First-principles data

TlSrScF6 (F-43m) by r2SCAN0 -> mean atomic volume 18.9 Å3/atom
FeNiSi2 (P21) by r2SCAN -> mean atomic volume 10.8 Å3/atom
NiO(OH) (P-3m1) by r2SCAN+U -> mean atomic volume 8.5 Å3/atom
Ba4Fe4O9 (Fmmm, orthorhombic) by r2SCAN -> mean atomic volume 15.3 Å3/atom
SiF4 (silicon(IV) fluoride) (I-43m, cubic) by r2SCAN+rVV10 -> mean atomic volume 14.4 Å3/atom [measured: volume = 15.83 Å³/atom (diffraction)]
palladium cobalt oxide delafossite by PBE -> mean atomic volume 10.5 Å3/atom
CdSnSeBr2 (Pnma, orthorhombic) by r2SCAN+rVV10 -> mean atomic volume 29.1 Å3/atom
Li2NiFe2O5 (C2/m) by r2SCAN+U -> mean atomic volume 9.1 Å3/atom
Zn4TeS3 (I-42m, tetragonal) by HSEsol -> mean atomic volume 21.2 Å3/atom
MoSeBr (F-43m) by HSE06+D3 -> mean atomic volume 20.7 Å3/atom
AgSe2 (Pnnm, orthorhombic) by r2SCAN -> mean atomic volume 23.5 Å3/atom
Dy2MnSbO7 (Imma, orthorhombic) by r2SCAN+U -> mean atomic volume 12.1 Å3/atom
EuTiO3 (europium(II) titanate) (Imma, orthorhombic) by r2SCAN -> mean atomic volume 11.8 Å3/atom [measured: EuTiO3 (Pm-3m): volume = 11.91 Å³/atom (diffraction)]
La2ScBC3 (P4/mmm, tetragonal) by r2SCAN -> mean atomic volume 16.5 Å3/atom
Ba2InUO6 (Fm-3m) by r2SCAN+U -> mean atomic volume 15.8 Å3/atom
W2Re3Co3B4 (Pm) by r2SCAN -> mean atomic volume 10.5 Å3/atom